Simulation summary

SrRuO3 (Imma), +1% biaxial strain in the (010) plane | PBEsol | density of states within about 0.2 eV of the Fermi level: 0.486 states/eV per atom | spin polarisation near the Fermi level: -18.81 % | largest spin moment on one atom: 1.254 μB | energy relative to the unstrained cell: 2.488 meV/atom | mean in-plane stress, positive in tension: 3.554 GPa [measured: unstrained SrRuO3 (Pnma): ordered moment 1.4 μB (for Ru, neutron powder diffraction)]
full-Heusler HfCo2Sn | PBEsol | magnetic moment: 0.49 μB/atom [measured: saturation moment per atom 0.3875 μB]
Be2Zn3S5 (No. 160), at 10 GPa | PBEsol | electron effective mass: 0.40 m_e
LuSc2InN4 (P2/m) | PBEsol (remark: doubtful) | mean electronic relative permittivity: 10.94 | long-wavelength refractive index (mean over directions): 3.307
Fe6InGe (No. 123), +4.5% shear strain between [110] and [001] | HSE06 (remark: doubtful: it relaxed to a cell whose proportions differ from the given one's by over 8%) | density of states within about 0.2 eV of the Fermi level: 0.420 states/eV per atom | spin polarisation near the Fermi level: -49.73 % | largest spin moment on one atom: 3.175 μB | energy relative to the unstrained cell: 8.490 meV/atom | shear stress: 4.350 GPa
ScSeO (No. 2) | PBEsol (remark: doubtful) | longitudinal speed of sound in a polycrystal: 4.208 km/s
CdZn4S2Se3 (No. 44), -3% biaxial strain in the (100) plane | PBEsol | electron effective mass: 0.12 m_e
Ta3HfO8 (No. 13) | PBEsol | formation energy: -2.68 eV/atom
LaRh2Si2 (No. 139) | PBEsol+DMFT | largest lasting moment of a d shell in the paramagnet: 0.046 μB | largest instantaneous moment of a d shell: 1.189 μB | mass enhancement of the quasiparticles: 1.041
Na4NpO5 (No. 87) | r2SCAN | largest spin moment on one atom: 0.977 μB
Hf3NbS8 (R-3m) | r2SCAN+D3(BJ) | density of states within about 0.4 eV of the Fermi level: 0.321 states/eV per atom
PuGe3 (No. 123) | r2SCAN | formation energy: -0.42 eV/atom
Al5Ga2P6As (No. 160), at 1 GPa | HSE06 | volume: 20.5 Å³/atom
cubic SrVO3, +4.5% shear strain between [110] and [001] | HSE06 (remark: doubtful) | calculated band gap: 0.33 eV
MnCu2Ga (F-43m) | PBEsol | volume: 12.4 Å³/atom
GaB5N4P2 (P-6m2) | HSE06 | calculated smallest direct gap: 1.555 eV
MgBeSnPbP4 (No. 39) | SG4 | volume: 22.4 Å³/atom
Mn2Fe3Ni2 (No. 107), -3% biaxial strain in the (110) plane, other dimensions held | PBEsol (remark: doubtful) | mean in-plane stress, positive in tension: -15.77 GPa
CePtSi (No. 194) | PBEsol | volume: 19.9 Å³/atom
SrNbPO2 (P4/mmm) | PBEsol | density of states within about 0.2 eV of the Fermi level: 0.117 states/eV per atom
UAs2O6 (No. 164) | PBEsol | volume: 11.7 Å³/atom
Co2NiCu (No. 11), +1.5% uniaxial strain along [100] | PBEsol | volume: 10.7 Å³/atom
NbSn2PtTe7Se (Pm), -2.25% uniaxial strain along [001] | MS1 | calculated band gap: 0.00 eV
AuAg (No. 11), on the lattice of AuIn | optPBE-vdW (remark: doubtful) | mean Fermi velocity: 10.24 10⁵ m/s